Simulation summary

* MgPbSSe [C2/m, no. 12]: HSE06 harmonic mean of the directional hole effective masses 0.479 m0
* Mg4Ag3In [P4/mmm], neutral Ag vacancy (site 2 of 3), 64-atom cell: r2SCAN DOS within ~0.4 eV of E_F 0.264 states/eV per atom
* ZrTi2AgN [P4/mmm, no. 123], hafnium at the zirconium position (HfZr), 25% Hf: PBEsol+DMFT largest persistent d-electron local moment in the paramagnet 0.289 μB, maximum instantaneous local moment of a d shell 1.616 μB
* BaRhAl6 [P4/mmm, no. 123], neutral vacant barium site (VBa), 32-atom cell, from the pure elements: PET-OMAD-S (machine-learned potential) formation energy 2.7 eV
* HfPd5Cu2(100) slab [I4/mmm, no. 139], 4.0 Å film: r2SCAN E_vac − E_F 4.7 eV
* LaLu2NiAl3Ge2 [Amm2]: r2SCAN mean La–neighbor distance (11 nearest neighbors) 3.164 Å
* AgIn5 [P4/mmm], (110) surface, 4.6 Å film: HSE06 theoretical band gap E_g 0.0 eV
* TiTa2(110) slab [I4/mmm, no. 139], 13.9 Å film: r2SCAN E_vac − E_F 4.7 eV
* Al3BNP3 [Cm, no. 8], sulfur at the nitrogen position (SN), 16.7% S: r2SCAN theoretical largest energy gap near the Fermi level 0.719 eV, theoretical electronic gap between occupied and empty levels 0.000 eV
* ScBiO3 [P21/c], (100) surface, 13.0 Å film: HSE06 ionization energy 6.5 eV
* Zn4SnSi3P8 [C2, no. 5]: PBEsol (remark: doubtful) electron band mass 0.43 m0
* hcp Ni [P63/mmc]: PBEsol magnetization M 0.6 μB/atom [measured: Ni (Fm-3m): saturation moment per atom 0.616 μB]
* MgLaPd [P-62m], neutral La-on-Mg antisite, 27-atom cell, from the pure elements: PET-OMat-S (machine-learned potential) formation energy 0.6 eV
* tetragonal LaNbO4(101) slab, 14.6 Å film: r2SCAN+rVV10+SOC theoretical minimum direct band gap 4.769 eV [measured: LaNbO4 (C2/c): optical gap 4.35 eV (from a fit that allows for excitons, at an unstated temperature, by diffuse reflectance, on a powder)]
* CoPt4 [I4/mmm, no. 139], neutral platinum on the cobalt site (PtCo), 25-atom cell: PBEsol+DMFT largest persistent d-electron local moment in the paramagnet 1.584 μB, maximum instantaneous local moment of a d shell 1.929 μB
* Cu2InGaS4 [I-42m, no. 121], silver at the copper position (AgCu), 12.5% Ag: r2SCAN unit cell dimension a 5.450 Å, cell parameter along the c axis 10.88 Å, mean dopant–neighbour distance over the 4 closest atoms 2.492 Å, ΔV/V (per-atom volumes) 1.839 %